Simulation summary

Task: estimate the MACE-MPA-0 (machine-learned potential) result for ordered KRbTe$_{0.5}$Se$_{0.5}$ in #74.
Answer: lowest zone-centre optic mode frequency (negative when imaginary) 43.15 cm^-1

Q: What does HSE12 give for Pr2Zr2O5S2 in I4/mmm (at 10 GPa)?
A: The maximum atom-resolved spin moment is 1.902 μB.

Q: What does PET-OMat-S (machine-learned potential) give for MnFe8Co3Pt4 in P4mm (remark: without LO-TO splitting)?
A: The highest phonon wavenumber at q = 0 (without LO–TO splitting) is 256 cm^-1.

Q: What does r2SCAN0 give for ordered W$_{0.5}$Mo$_{0.5}$O$_{3}$ in #160?
A: The calculated band gap is 4.33 eV.

Q: What does HSE06 give for VMoNi$_{8}$ in #83 (uniaxial [100] strain of +1.6%)?
A: The electronic DOS in a window of about ±0.2 eV centered on the Fermi energy is 0.555 states/eV per atom, the total energy per atom referenced to zero strain is 1.295 meV atom⁻¹ and the uniaxial stress σ (positive in tension) is 2.753 GPa.

Task: estimate the LDA result for bcc Ar in Im-3m (at 6 GPa).
Answer: calculated direct gap E$_{g}$,dir 8.726 eV
In experiments on Ar (Fm-3m) at ambient pressure, the band gap is 14.16 eV (limit of the j=3/2 exciton series).

Q: What does MACE-MPA-0 (machine-learned potential) give for AgAu$_{5}$In$_{4}$Sb$_{4}$ in #2 (biaxially strained by +1.5% in the (100) plane)?
A: The volume per atom is 25.3 Å3/atom.

Task: estimate the WC result for TaCoSi in #62.
Answer: electronic DOS in a window of about ±0.4 eV centered on the Fermi energy 0.462 states/eV per atom

Task: estimate the r2SCAN result for Mn$_{2}$CrSi in #139 (remark: doubtful: it relaxed to a cell whose proportions differ from the given one's by over 8%).
Answer: lowest zone-centre optic mode frequency (negative when imaginary) 185.2 cm^-1

Q: What does r2SCAN give for Zr$_{4}$HfSiN$_{2}$ in #187 (+2.4% biaxial strain parallel to (0001), zero out-of-plane strain)?
A: The electronic DOS in a window of about ±0.2 eV centered on the Fermi energy is 0.636 states/eV per atom, the total energy per atom referenced to zero strain is 20.36 meV atom⁻¹ and the average in-plane stress (tensile positive) is 7.688 GPa.

Task: estimate the PBEsol result for ZrNb$_{6}$Au in #38.
Answer: volume per atom 17.9 Å3/atom

Task: estimate the PBEsol result for molybdenum diphosphide (MoP$_{2}$) in #191 (remark: doubtful).
Answer: average Fermi velocity 5.666 10⁵ m/s

Task: estimate the LDA result for ZrFe2Pd9 in P4/mmm.
Answer: net magnetization 0.69 Bohr magnetons per atom

Q: What does r2SCAN+rVV10 give for Cl in Pbca (at 8 GPa)?
A: The harmonic mean of the directional hole effective masses is 1.362 m_0.

Task: estimate the BLYP result for AlIn2N2P in P3m1 (+1.12% shear strain between [11-20] and [1-100]).
Answer: electronic DOS in a window of about ±0.2 eV centered on the Fermi energy 0.100 states/eV per atom

Task: estimate the r2SCAN result for TiNb$_{3}$CN$_{3}$ in #156.
Answer: electronic DOS in a window of about ±0.2 eV centered on the Fermi energy 0.426 states/eV per atom